Simulation summary

WSTe (space group R3m), 2D sheet, 4L by rVV10 (remark: doubtful) → CBM depth below vacuum 3.33 eV
Rb2VCl4Br2 (space group I4/mmm) by MACE-MPA-0 (machine-learned potential) → bulk modulus 8 GPa
Zr2TiSe3Te3 (space group Cm), Bi_Se defect (next to 3 Zr), 1 of 9 replaced by HSE06+D3(BJ) → ΔE_sub 2.50 eV
NiCo2S4 (space group I41/amd), Fe substituting for Ni, 1 in 4 by PET-OMat-S (machine-learned potential) → ΔE_sub 0.36 eV
BaBiO3 (space group R3) by DFT-PBEsol → calculated widest band gap in the vicinity of the Fermi level 1.585 eV, calculated ε(lowest unoccupied) − ε(highest occupied) 1.585 eV
Zr2VSe6 (space group R-3) by PET-OMat-S (machine-learned potential) (remark: doubtful: it includes the strain energy of another functional's geometry) → heat of formation -1.08 eV/atom
K2W2O7 (space group P21/c) by DFT-HSE06 → volume 14.8 Å^3/atom [measured: volume 14.36 Å³/atom (diffraction)]
Mg3CdZn4S8 (space group Cm), Cu_i[0] defect, 32-atom simulation cell, with respect to the elemental phases by SevenNet-0 (machine-learned potential) → defect formation enthalpy ΔHf 1.34 eV
Ta3TiV4Si4 (space group I4mm) by DFT-r2SCAN → volume 14.5 Å^3/atom
Cs4IrS4 (space group C2/m) by HSEsol (remark: not the ground state) → calculated electronic band gap 0.84 eV
Ca2Cu3Ge (space group P63/mmc) by PET-MAD-S 1.6 (machine-learned potential) (remark: without LO-TO splitting) → highest Γ-point phonon frequency 227 cm⁻¹
In6GaBi2 (space group C2/m) by DFT-r2SCAN → density of states within about 0.2 eV of the Fermi energy 0.399 states/eV per atom